cuspidine-type Ga₂Pr₄O₉, self-localized electron
functional: DFT (r2SCAN)
stabilisation energy of the self-trapped state: 0.32 eV
level depth from the CBM (E_CBM − E): 2.05 eV
lattice distortion energy: 1.73 eV

BaSbO₂Cl [Cmcm, orthorhombic], point defect v_Ba
functional: hybrid DFT (HSE06)
remark: further charges may be stable
(0/1-) level relative to the valence band maximum: 0.79 eV
(0/1-) level's depth below the conduction band minimum: 3.19 eV
(1-/2-) level relative to the valence band maximum: 0.82 eV
(1-/2-) level's depth below the conduction band minimum: 3.16 eV

Co₀.₂₅₄Al₀.₇₄₆ [Fm3̄m, cubic], random solid solution
functional: DFT (r2SCAN)
remark: The cell didn't keep the structure that is given, since its atoms moved up to 2.0 Å from their sites and it was strained by 9%, so its values are those of a distorted form
mixing energy per atom (ΔE_mix): -179.8 meV atom⁻¹
enthalpic interaction parameter: -0.949 eV per shared site
net spin magnetic moment per atom: 0.07 μ_B/atom
volumetric mass density: 4.06 g/cc
relative volume of mixing ΔV_mix/V_Vegard: 0.6 %

AgCu2PS4 [I-42m], interstitial Ag
functional: r2SCAN with HSE06 band edges
remark: further charges may be stable
ZPL energy for hole capture by the -1 charge state: 1.79 eV
relaxation energy E_rel (hole capture, initial charge -1): 0.28 eV
avg. phonon energy (h⁺ capture at q = -1): 22 meV
classical hole capture barrier (q = -1): 2.06 eV
luminescence peak if a centre of charge -1 captures a hole radiatively: 1.51 eV
emission FWHM at room temperature for hole capture in charge state -1: 0.29 eV

ZnO, Ag_Zn-v_Zn associate
functional: DFT (r2SCAN)
(1+/0) level relative to the valence band maximum: -0.36 eV
(0/1-) level relative to the valence band maximum: 0.14 eV
(1-/2-) level relative to the valence band maximum: 0.71 eV
(2-/3-) level relative to the valence band maximum: 1.59 eV

CdGaSbS [R3m], N on S's site
functional: DD-RSH-CAM
(0/1-) level relative to the valence band maximum: 0.03 eV
(0/1-) level's depth below the conduction band minimum: 0.99 eV

chalcopyrite CuAlSe2 [I-42d]
functional: DFT (r2SCAN)
mean atomic volume: 21.6 Å3/atom
experiment: volume = 21.54 Å³/atom (diffraction)

Mg2HfO4 [C2/m], interstitial O, in the growth that favours it most
functional: r2SCAN with HSE06 band edges
E_f(q = +2, EF = E_VBM): 1.84 eV
E_f(q = +1, EF = E_VBM): 1.20 eV
E_f(q = 0, EF = E_VBM): 2.30 eV
E_f(q = -1, EF = E_VBM): 4.70 eV
E_f(q = -2, EF = E_VBM): 7.16 eV

GaZn₂CuS₄ [I4̄2m, tetragonal], point defect Ga_Zn, in the growth that favours it most
functional: r2SCAN with HSE06 band edges
remark: further charges may be stable
E_f(q = +1, EF = E_VBM): -1.02 eV
E_f(q = -1, EF = E_VBM): 3.96 eV

Nb₃MgO₈ [Cm, monoclinic], (010) surface, outermost layer a half layer of Nb3MgO8, subsurface Nb3MgO8, from the bulk band edges
functional: hybrid DFT (HSE06)
VBM depth below vacuum: 4.13 eV

low quartz (SiO₂), point defect P_Si
functional: DFT (r2SCAN)
metastable (1+/0) level relative to the valence band maximum: 5.41 eV
metastable (0/1-) level relative to the valence band maximum: 4.83 eV

GaAl2N3 [Cc], N on Ga's site
functional: DD-RSH-CAM
(1-/2-) level relative to the valence band maximum: 4.63 eV
(1-/2-) level's depth below the conduction band minimum: 0.72 eV

anti-Ruddlesden–Popper Ba₄As₂O [I4/mmm, tetragonal], (101) surface, outermost layer a half layer of BaO, subsurface Ba, from the bulk band edges
functional: hybrid DFT (HSE06)
electron affinity: 1.08 eV

monoclinic HfO₂, Al_Hf-Si_Hf associate
functional: hybrid DFT (HSE06)
remark: the host may rearrange around Al_Hf–Si_Hf(+2); the host may rearrange around Al_Hf(+1)
association energy for (Al_Hf–Si_Hf)²⁺ from Al_Hf¹⁺ + Si_Hf¹⁺ (isolated defects minus complex): 0.71 eV

Sr3O(CO4) [I4/mcm], N on O's site, site 16l at 0.12 0.62 0.33
functional: hybrid DFT (HSE06)
(2+/1+) level relative to the valence band maximum: 1.05 eV
(2+/1+) level's depth below the conduction band minimum: 5.53 eV
(1+/0) level relative to the valence band maximum: 1.28 eV
(1+/0) level's depth below the conduction band minimum: 5.30 eV
(0/1-) level relative to the valence band maximum: 2.34 eV
(0/1-) level's depth below the conduction band minimum: 4.24 eV

HgBaSe₂ [Pmc2₁, orthorhombic], point defect Hᵢ
functional: r2SCAN+rVV10 with HSE06 band edges
(1+/1-) level relative to the valence band maximum: 1.21 eV
(1+/1-) level's depth below the conduction band minimum: 0.36 eV